H4MgCdO4 [C2/m], sheet, 1 layer by PBE+D3(BJ) -> cleavage energy E_cl 0.56 J/m²
CrSBr [Pmmn] by DFT-LDA -> maximum local spin moment 3.017 μB [measured: ordered moment = 3.09 μB (orthorhombic FeOCl-type, for Cr, 1.8 K, neutron powder diffraction)]
TiNbMoSi6 [P2], neutral Ti-on-Nb antisite, 36-atom supercell, elemental reference states by DFT (PBEsol) -> formation energy -0.14 eV
Rb [Im-3m], Na substituting for Rb, 1 in 32 by MACE-MPA-0 (machine-learned potential) -> substitution energy E_sub 0.16 eV
Sr3Fe2O5Br2 [I4/mmm], Cd replacing Fe, 1 in every 4 substituted by HSE06 hybrid DFT (remark: not the ground state) -> M_tot per cell 14 μB, maximum local spin moment 3.921 μB
Y2TaNbO8 [C2], N replacing O (site 2 of 4), 6.25% N substitution by DFT (PBE) -> M_tot per cell 1 μB, maximum local spin moment 0.518 μB
Al3PAsSb [Cm], (010) surface, 6.1 Å film by PET-OMAD-S+D3(BJ) (machine-learned potential) -> E_surf 1.04 J/m²
Ti3CN2 [P2_1/m], (100) surface plane, 15.7 Å thick film by MACE-MPA-0 (machine-learned potential) -> E_surf 3.01 J/m²
orthorhombic tridymite (SiO2) [C222_1] by Tersoff (force field) -> volume 15.7 Å³/atom [measured: volume = 15.08 Å³/atom (diffraction)]
CsRbPb2Cl3IBr2 [Pmm2] by DFT (PBEsol) -> density 4.343 g/cm3, average nearest-neighbor distance ⟨d_NN⟩ 3.038 Å, unit-cell edge length a 5.563 Å, cell length b 6.091 Å, unit cell dimension c 11.58 Å, avg. distance from Cs to its 10 NNs 4.011 Å
VNbO4 [Cmmm] by BLYP -> density of states N(E) averaged over approximately E_F ± 0.4 eV 0.530 states/eV per atom, near-E_F spin polarization 77.84 %, maximum local spin moment 1.466 μB
GeBi2Te4 [R-3m], atomically thin sheet, 2L by DFT-LDA -> conduction band minimum below the vacuum level 4.36 eV
AlAs, (110) surface plane, 6.1 Å thick film by HSE06@PBE -> VBM depth below vacuum 5.77 eV [measured: AlAs (F-43m): ionisation energy = 6 eV]
HfNbAl6 [C2/m], (010) surface plane, 9.7 Å thick film by r2SCAN meta-GGA -> density of states N(E) averaged over approximately E_F ± 0.2 eV 0.478 states/eV per atom
zincblende ZnS, (110) surface plane, 5.7 Å thick film by DFT (PBEsol) -> E_surf 0.57 J/m²
Ga3Al2As4P [Cm] by DFT (PBE) -> volume 23.3 Å³/atom